Computed values

According to HSE06@PBE, Tl6AsSbO6 (Cm) (at 3 GPa) has a theoretical band gap of 1.87 eV.
According to HSE06@PBE, trigonal ordered Mg0.5Cd0.5Te (P3m1, No. 156) (-0.75% isotropic strain within the (0001) plane) has a theoretical band gap of 2.13 eV.
As measured, unstrained CaF2 (Fm-3m) has a band gap of 11.92 eV. At the rev-vdW-DF2 level, fluorite calcium fluoride (-2.4% isotropic strain within the (001) plane) shows a theoretical band gap of 7.12 eV.
According to DFT (PBE), monoclinic Mg5ZnO6 (P2/m, No. 10) has a theoretical band gap of 3.40 eV.
At the TASK level, tetragonal Ba2HfO4 (I4/mmm, No. 139) shows a theoretical band gap of 4.81 eV.
At the HSE06@PBE level, LaLuF6 (P2/m) (+0.8% uniaxial strain along [010]) (remark: doubtful: the result may have an error that comes from the set-up or the analysis) shows a theoretical band gap of 11.09 eV.
According to DFT (r2SCAN), ZrSi3C2Ge2 (Cmm2) has a theoretical band gap of 0.00 eV.
When ScN (rock salt, Fm-3m) is measured, the band gap is 1.2 eV (ARPES). According to GW (G0W0 from PBE), h-scandium nitride has a theoretical band gap of 1.45 eV.
At the LDA (VWN) level, cubic Co3NiFe4 (Im-3m, No. 229) shows a theoretical band gap of 0.00 eV.
According to DFT (PBE), tetragonal Pt2BC2 (I4/mmm, No. 139) has a theoretical band gap of 0.00 eV.
In the lab, unstrained ScPb2NbO6 (alloy, Pm-3m) shows a band gap of 3.2 eV (optical absorption edge). At the LAK level, orthorhombic ScPb2NbO6 (Amm2, No. 38) (-1% isotropic strain within the (001) plane) shows a theoretical band gap of 3.14 eV.
According to WC, tetragonal ScMn2AlC (P4/mmm, No. 123) (ISPIN = 1) has a theoretical band gap of 0.00 eV.
At the DFT (PBEsol) level, monoclinic PtPdGeSi (P2_1/m, No. 11) (+0.5% isotropic strain within the (100) plane) shows a theoretical band gap of 0.00 eV.
At the DFT (PBEsol) level, hexagonal ordered W0.6Mo0.4N (P-6m2, No. 187) shows a theoretical band gap of 0.00 eV.
At the HSE06@PBE level, MgZnSe2 (Cm) (+1.6% biaxial strain in the (100) plane, other dimensions held) shows a theoretical band gap of 2.76 eV.
At the hybrid DFT (HSE06) level, a two-dimensional structure of Ge2SbAlS5 (strained +0.8% along both in-plane axes) shows a theoretical band gap of 1.00 eV.